{"compound": "orthorhombic AlGaPAs", "space_group": "No. 25", "system": "-1% biaxial strain in the (001) plane", "method": "evGW@r2SCAN", "calculated E_gap [eV]": 1.9}
{"compound": "cubic SnK2Cl6", "space_group": "No. 225", "method": "DFT (r2SCAN)", "calculated E_gap [eV]": 3.0}
{"compound": "Cu3AsS4", "space_group": "P-43m", "system": "+2% biaxial strain in the (111) plane", "method": "hybrid DFT (HSE06)", "calculated E_gap [eV]": 0.0, "observed": "unstrained Cu3AsS4 (Pmn21): band gap = 1.28 eV (powder, diffuse reflectance absorption edge)"}
{"compound": "monoclinic Ni2PdCoSi4", "space_group": "No. 6", "method": "hybrid DFT (HSE06)", "calculated E_gap [eV]": 0.0}
{"compound": "Cd3Zn3S2Se4", "space_group": "Pm", "system": "+1.6% biaxial strain in the (001) plane, other dimensions held", "method": "hybrid DFT (HSE06)", "calculated E_gap [eV]": 1.7}
{"compound": "hexagonal Bi2SnHf6", "space_group": "No. 189", "system": "+3% uniaxial strain along [0001], other dimensions held", "method": "HISS", "calculated E_gap [eV]": 0.0}
{"compound": "trigonal Al3InAs2Sb2", "space_group": "No. 156", "method": "r2SCAN50", "calculated E_gap [eV]": 2.3}
{"compound": "trigonal InFe5", "space_group": "No. 164", "method": "PBEsol+DMFT", "calculated E_gap [eV]": 0.0}